Simulation summary

Crystal; Space group; System; Functional; Remark; Result; experiment
tetragonal silver gallium telluride; I-42d; -; MS-B86bl; -; "computed max. energy gap near EF 0.419 eV; computed E_LUMO − E_HOMO 0.419 eV"; band gap 1.32 eV (chalcopyrite, direct)
tetragonal BeCdSe2; P-4m2; -; PBEsol+D3(BJ); -; "computed max. energy gap near EF 1.395 eV; computed E_LUMO − E_HOMO 1.395 eV"; -
tetradymite-type Sb2SeTe2; -; point defect Hg_Sb, 1 in 14; OFR2; -; "computed max. energy gap near EF 0.277 eV; computed E_LUMO − E_HOMO 0.000 eV"; undoped Sb2SeTe2 (R-3m): band gap 0.34 eV (296 K, optical transmission)
wolframite-type ScTaO4; P2/c; -; r2SCAN+SOC; -; "computed max. energy gap near EF 4.602 eV; computed E_LUMO − E_HOMO 4.602 eV"; -
huntite-type LaFe3B4O12; -; point defect V_Fe[0], 40-atom cell; HSE; not the ground state; "computed max. energy gap near EF 1.527 eV; computed E_LUMO − E_HOMO 0.696 eV; net spin magnetic moment per cell 22 μB; maximum atom-resolved spin moment 4.150 μB"; -
ε-InSe; P-6m2; -; HSE; -; "computed max. energy gap near EF 1.163 eV; computed E_LUMO − E_HOMO 1.163 eV"; band gap 1.31 eV (4 K, near-band-edge photoluminescence peak)
orthorhombic PbHgZn2Te4; Pmm2; point defect Pb_i[0], 32-atom cell; vdW-DF3-opt2; -; "computed max. energy gap near EF 0.526 eV; computed E_LUMO − E_HOMO 0.526 eV"; -
tetragonal AcZnPO; P4/nmm; -; GGA-PBEsol; -; "computed max. energy gap near EF 0.326 eV; computed E_LUMO − E_HOMO 0.326 eV"; -
tetragonal ZnIn2SnAs4; I-42m; point defect P_As, 1 in 16; r2SCANh; -; "computed max. energy gap near EF 0.719 eV; computed E_LUMO − E_HOMO 0.719 eV"; -
monoclinic TiGaF5; C2/c; point defect Sc_Ti, 1 in 4; HSE; -; "computed max. energy gap near EF 2.831 eV; computed E_LUMO − E_HOMO 1.952 eV; net spin magnetic moment per cell 1 μB"; -
ZnBi2F12; -; point defect V_Bi[0] in a sheet, 30-atom cell; r²SCAN; -; "computed max. energy gap near EF 1.356 eV; computed E_LUMO − E_HOMO 0.450 eV"; -
CdZn4S5; Cm; -; evGW0@r2SCAN; -; "computed max. energy gap near EF 3.144 eV; computed E_LUMO − E_HOMO 3.144 eV"; CdZn4S5 (alloy, F-43m): band gap 3.25 eV (film, 190 nm, optical absorption)
eulytite-type BGO; -; point defect In_Ge, 1 in 6; r²SCAN; -; "computed max. energy gap near EF 3.748 eV; computed E_LUMO − E_HOMO 0.000 eV"; undoped Bi4Ge3O12 (eulytite, I-43d): band gap 4.1 eV (298 K, approximate)
triclinic MgV4O10; P-1; point defect Vac_O[0] (site 3 of 5), 30-atom cell; B3LYP; -; "computed max. energy gap near EF 2.369 eV; computed E_LUMO − E_HOMO 2.369 eV; net spin magnetic moment per cell 6 μB; maximum atom-resolved spin moment 1.540 μB"; -
orthorhombic aluminum tetraoxycarbide; Cmc2_1; -; HISS; -; "computed max. energy gap near EF 5.864 eV; computed E_LUMO − E_HOMO 5.864 eV"; -
trigonal HfZr3S4Se4; P3; point defect As_S (next to 1 Hf and 2 Zr), 1 in 12; DFT-LDA; -; "computed max. energy gap near EF 0.360 eV; computed E_LUMO − E_HOMO 0.000 eV"; -